Calculated properties

According to r2SCAN, Au substituting for Pt (next to 10 Pt and 2 Sc) in ScPt7 (Fm-3m) (1 in 28) has an a-axis lattice constant of 7.935 angstrom, an average nearest-neighbor distance at the 12-coordinate dopant site of 2.822 angstrom and a lattice volume change on a per-atom basis of 0.447 %.
According to r2SCAN, MgSc₃Pt₂ (Pmc2₁) has an a-axis lattice constant of 4.420 angstrom, a lattice parameter b of 8.147 angstrom and a c-axis lattice parameter of 6.670 angstrom.
According to r2SCAN, a titanium dopant on a molybdenum site (Ti_Mo) (site 2 of 2) in Mo₂Ir₅Pt (Amm2) (substitution level 1/8) has an a-axis lattice constant of 4.408 angstrom, a lattice parameter b of 5.523 angstrom, a c-axis lattice parameter of 9.528 angstrom, an average nearest-neighbor distance at the 12-coordinate dopant site of 2.744 angstrom and a lattice volume change on a per-atom basis of -0.107 %.
According to r2SCAN, Ti₂NbRuAl₄ (Pmmm) has an a-axis lattice constant of 3.941 angstrom, a lattice parameter b of 3.975 angstrom and a c-axis lattice parameter of 7.906 angstrom.
At the r2SCAN level, Hf substituting for Nb (next to 2 C and 4 N) in TiNb3C2N2 (I4/mmm) (1 in 12) shows an a-axis lattice constant of 4.418 angstrom, a c-axis lattice parameter of 8.834 angstrom, an average nearest-neighbor distance at the 6-coordinate dopant site of 2.227 angstrom and a lattice volume change on a per-atom basis of 0.597 %.
According to HSE06, Pb₄GeTe₅ (I4) has an a-axis lattice constant of 10.14 angstrom, a c-axis lattice parameter of 6.498 angstrom, a ρ_calc of 7.653 g cm⁻³, an average nearest-neighbor distance ⟨dNN⟩ of 3.037 angstrom and a minimum distance between any two atoms of 2.761 angstrom.
According to r2SCAN, a silver dopant on an indium site (Ag_In) in Sr₂AuIn₆ (P-3m1) (substitution level 1/36) (remark: doubtful: the k-mesh, or the interpolation on it, may be too coarse) has an a-axis lattice constant of 6.638 angstrom, a c-axis lattice parameter of 6.339 angstrom, an average nearest-neighbor distance at the 10-coordinate dopant site of 3.214 angstrom and a lattice volume change on a per-atom basis of -0.667 %.
At the r2SCAN level, SrAu₅Zn (I-4m2) shows an a-axis lattice constant of 7.186 angstrom, a c-axis lattice parameter of 5.324 angstrom, a ρ_calc of 13.74 g cm⁻³, an average nearest-neighbor distance ⟨dNN⟩ of 2.811 angstrom and a minimum distance between any two atoms of 2.662 angstrom.
At the r2SCAN level, Ca5Zn3 (Fmmm) shows an a-axis lattice constant of 10.98 angstrom, a lattice parameter b of 10.98 angstrom and a c-axis lattice parameter of 15.63 angstrom.
At the r2SCAN level, Lu substituting for Ag in alpha′-Ag3In (Pm-3m) (1 in 24) shows an a-axis lattice constant of 4.213 angstrom, an average nearest-neighbor distance at the 12-coordinate dopant site of 3.039 angstrom and a lattice volume change on a per-atom basis of 1.995 %.
According to r2SCAN, Mo substituting for Ta in ZrTaIr2Si2 (P21/m) (1 in 4) has an a-axis lattice constant of 6.463 angstrom, a lattice parameter b of 3.872 angstrom, a c-axis lattice parameter of 7.309 angstrom, an average nearest-neighbor distance at the 15-coordinate dopant site of 2.960 angstrom and a lattice volume change on a per-atom basis of -0.494 %.
At the PBEsol level, AuGaTe₃ (P-1) shows an a-axis lattice constant of 6.623 angstrom, a lattice parameter b of 6.967 angstrom, a c-axis lattice parameter of 7.080 angstrom, a ρ_calc of 7.479 g cm⁻³, an average nearest-neighbor distance ⟨dNN⟩ of 2.641 angstrom and a minimum distance between any two atoms of 2.614 angstrom.
At the r2SCAN level, BaFeO₆I (P312) (remark: not the ground state) shows an a-axis lattice constant of 5.238 angstrom, a c-axis lattice parameter of 5.751 angstrom, a ρ_calc of 5.057 g cm⁻³, an average nearest-neighbor distance ⟨dNN⟩ of 1.993 angstrom and a minimum distance between any two atoms of 1.888 angstrom.
According to r2SCAN, Sb substituting for Si (4-fold site) in Ca2MgCu4Si3 (P-4m2) (1 in 12) has an a-axis lattice constant of 4.093 angstrom, a c-axis lattice parameter of 10.21 angstrom, an average nearest-neighbor distance at the 4-coordinate dopant site of 2.668 angstrom and a lattice volume change on a per-atom basis of 1.757 %.
At the HSE06 level, a magnesium dopant on a platinum site (Mg_Pt) in cooperite (PtS) (doped with 12.5% magnesium) shows an a-axis lattice constant of 3.523 angstrom, a c-axis lattice parameter of 6.117 angstrom, an average nearest-neighbor distance at the 4-coordinate dopant site of 2.469 angstrom and a lattice volume change on a per-atom basis of 2.030 %.
According to r2SCAN, a hafnium dopant on a tantalum site (Hf_Ta) in ScTa₂Al₄ (I4/mmm) (substitution level 1/8) has an a-axis lattice constant of 6.772 angstrom, a c-axis lattice parameter of 5.447 angstrom, an average nearest-neighbor distance at the 10-coordinate dopant site of 2.822 angstrom and a lattice volume change on a per-atom basis of 1.089 %.
According to HSE06, an arsenic dopant on an oxygen site (As_O) in BaAlBO₃F₂ (P-62c) (substitution level 1/18) has an a-axis lattice constant of 4.956 angstrom, a c-axis lattice parameter of 9.919 angstrom, a mean shortest interatomic distance from the doping site of 1.983 angstrom and a lattice volume change on a per-atom basis of 8.097 %.
At the PBEsol level, MnMoPtNi (Pmmm) (remark: doubtful) shows an a-axis lattice constant of 3.556 angstrom, a lattice parameter b of 3.723 angstrom, a c-axis lattice parameter of 3.898 angstrom, a ρ_calc of 13.02 g cm⁻³, an average nearest-neighbor distance ⟨dNN⟩ of 2.574 angstrom and an average distance d_avg from Mo to the 12 nearest atoms of 2.636 angstrom.
According to PBEsol, Ti₂Co₇ (Fmmm) has an a-axis lattice constant of 4.385 angstrom, a lattice parameter b of 8.113 angstrom, a c-axis lattice parameter of 11.58 angstrom, a ρ_calc of 8.197 g cm⁻³, an average nearest-neighbor distance ⟨dNN⟩ of 2.318 angstrom and a minimum distance between any two atoms of 2.192 angstrom.
At the PBEsol level, an ultrathin sheet of Hf₃Ti₂Se₁₀ shows an a-axis lattice constant of 3.620 angstrom, a lattice parameter b of 15.74 angstrom and a thickness between the outermost atoms of 3.225 angstrom.
At the r2SCAN level, an antimony dopant on a tin site (Sb_Sn) (site 3 of 4) in SnGeTe₂ (Cm) (substitution level 1/12) shows an a-axis lattice constant of 7.917 angstrom, a lattice parameter b of 4.337 angstrom, a c-axis lattice parameter of 28.40 angstrom, an average nearest-neighbor distance at the 6-coordinate dopant site of 3.166 angstrom and a lattice volume change on a per-atom basis of -0.336 %.
At the PBEsol level, LaCuCoP₂ (I-4m2) shows an a-axis lattice constant of 3.927 angstrom and a c-axis lattice parameter of 9.958 angstrom.
At the r2SCAN level, Y₂CoSi₂ (C2/m) shows an a-axis lattice constant of 10.43 angstrom, a lattice parameter b of 4.151 angstrom, a c-axis lattice parameter of 9.995 angstrom, a ρ_calc of 5.150 g cm⁻³, an average nearest-neighbor distance ⟨dNN⟩ of 2.583 angstrom and a β (conventional cell) of 119.2 degrees.
At the r2SCAN level, an indium dopant on a nickel site (In_Ni) in PdNiGe (P4/nmm) (substitution level 1/8) shows an a-axis lattice constant of 3.680 angstrom, a c-axis lattice parameter of 6.255 angstrom, an average nearest-neighbor distance at the 8-coordinate dopant site of 2.647 angstrom and a lattice volume change on a per-atom basis of 4.633 %.
At the r2SCAN level, V substituting for Au in Au (Fm-3m) (1 in 27) shows an a-axis lattice constant of 4.119 angstrom, an average nearest-neighbor distance at the 12-coordinate dopant site of 2.880 angstrom and a lattice volume change on a per-atom basis of -0.326 %.
According to r2SCAN, an antimony dopant on a tin site (Sb_Sn) (site 3 of 5) in Sn₅Ge₉ (Imm2) (substitution level 1/10) has an a-axis lattice constant of 4.262 angstrom, a lattice parameter b of 4.265 angstrom, a c-axis lattice parameter of 42.13 angstrom, an average nearest-neighbor distance at the 4-coordinate dopant site of 2.682 angstrom and a lattice volume change on a per-atom basis of 0.944 %.
At the r2SCAN level, Nb₃B₄ (Immm) shows an a-axis lattice constant of 3.143 angstrom, a lattice parameter b of 3.305 angstrom, a c-axis lattice parameter of 14.09 angstrom, a ρ_calc of 7.303 g cm⁻³, an average nearest-neighbor distance ⟨dNN⟩ of 2.071 angstrom and an average distance d_avg from Nb to the 7 nearest atoms of 2.429 angstrom. As measured, it has a = 3.137, b = 3.305, c = 14.82 Å (diffraction, on the paper's own axes) and a density of 7.3 g/cm³.
According to HSE06, Se substituting for S (site 2 of 3) in Sr2SiS4 (P21/m) (1 in 16) has an a-axis lattice constant of 6.628 angstrom, a lattice parameter b of 6.666 angstrom, a c-axis lattice parameter of 8.287 angstrom, a mean shortest interatomic distance from the doping site of 2.260 angstrom and a lattice volume change on a per-atom basis of 0.731 %.
At the r2SCAN level, LiSr₄B₃N₆ (Im-3m) shows an a-axis lattice constant of 7.445 angstrom. In experiments on it, a = 7.456 Å (X-ray diffraction).
According to PBEsol, a gold dopant on a ruthenium site (Au_Ru) (site 4 of 6) in MoRu₆Co₃ (P3m1) (doped with 16.7% gold) has an a-axis lattice constant of 2.681 angstrom, a c-axis lattice parameter of 21.08 angstrom, an average nearest-neighbor distance at the 12-coordinate dopant site of 2.773 angstrom and a lattice volume change on a per-atom basis of 3.017 %.
According to r2SCAN, InGaAl4As6 (Cm) has an a-axis lattice constant of 7.026 angstrom, a lattice parameter b of 12.20 angstrom, a c-axis lattice parameter of 4.065 angstrom, a ρ_calc of 4.336 g cm⁻³, an average nearest-neighbor distance ⟨dNN⟩ of 2.465 angstrom and an average distance d_avg from In to the 4 nearest atoms of 2.615 angstrom.
According to r2SCAN, a selenium dopant on a tellurium site (Se_Te) in Co₂AuTe₄ (I4₁/amd) (substitution level 1/16) has an a-axis lattice constant of 7.689 angstrom, a c-axis lattice parameter of 10.87 angstrom, an average nearest-neighbor distance at the 4-coordinate dopant site of 2.475 angstrom and a lattice volume change on a per-atom basis of -1.158 %.